Computed values

With DFT-PBE, we obtain for CdZnSi2O6 [R3] (+2% uniaxial strain along [1-100]) an electron effective mass m* of 0.31 mₑ. With DFT-PBEsol, we obtain for WSe3 [P4/nmm] an atomic volume of 33.5 A^3/atom. Calculations on an isolated sheet of CrSBr (uniaxially strained in-plane by -1.2%, normal to a shortest lattice vector) with DFT-PBE yield an electron affinity (EA) of 5.32 eV. Calculations on NbYSi4 [I4/mmm] with MACE-MPA-0 (machine-learned potential) yield an atomic volume of 18.8 A^3/atom. With DFT-PBEsol, we obtain for TiSrO3 [Amm2] (remark: without LO-TO splitting) a highest Γ-point phonon frequency of 544 cm-1. In the lab, TiSrO3 (cubic perovskite, Pm-3m) shows a highest zone-centre phonon of 546 cm⁻¹ (earlier experimental reports). Calculations on Co9S8 [Fm-3m] ((001) in-plane biaxial strain of -1%) with DFT (r2SCAN) yield a density of electronic states g(E) within roughly 0.4 eV on either side of the Fermi level of 0.401 states/eV per atom, a strain energy of 2.540 meV per atom and a direction-averaged in-plane stress σ_ip (positive for tension) of -2.905 GPa. With Stillinger-Weber (force field), we obtain for ZnCd2Te3 [I-4m2] (under 1 GPa) an atomic volume of 31.3 A^3/atom. Calculations on Ti2ZrHfSi4 [Pmm2] with MS2 yield a density of electronic states g(E) within roughly 0.2 eV on either side of the Fermi level of 0.429 states/eV per atom. Calculations on WSnO5 [I4mm] with optB88-vdW yield an E_form of -1.77 eV atom⁻¹. With PET-OMat-S (machine-learned potential), we obtain for an isolated sheet of Bi2S3 (remark: without LO-TO splitting) a highest Γ-point phonon frequency of 289 cm-1. Calculations on NaNO2 [Imm2] with SCAN yield an electron effective mass m* of 2.98 mₑ. With DFT-PBEsol, we obtain for ordered Hf2Al0.5Ga0.5 [P4/mcc] an atomic volume of 19.4 A^3/atom.